At the DFT-PBEsol level, Y2Ti2O3S3 in P-4m2 shows a computed E_gap of 0.00 eV. At the DFT (LDA) level, CsCl-type CoHf shows a total magnetic moment per atom of 0.00 μB/atom. At the DFT-r2SCAN level, an isolated sheet of Se4SnV (uniaxial strain of +1% in the sheet plane, transverse to the shortest primitive vector) shows a DOS within ~0.2 eV of E_F of 0.356 states/eV per atom. At the DFT-PBEsol level, auricupride (AuCu3) shows a B_0 of 171 GPa. In the lab, it shows a bulk modulus of 152 GPa. At the DFT-PBE level, Ti in Im-3m (remark: doubtful: the cell is unstable against strain in DFT) shows a C11 of 92.93 GPa, a C12 of 114.1 GPa and a C44 of 41.35 GPa. According to DFT-PBE, Ag3Li3Sn2 in Pmm2, orthorhombic has a volume of 18.4 Å³ per atom. At the DFT-PBEsol level, AsIn3P2 in Imm2, orthorhombic (remark: without LO-TO splitting) shows a highest optical phonon frequency at Γ of 322 cm⁻¹. At the DFT-PBEsol level, Br4Ca3F2 in I4/mmm, tetragonal shows a CBM effective mass of 0.55 m0.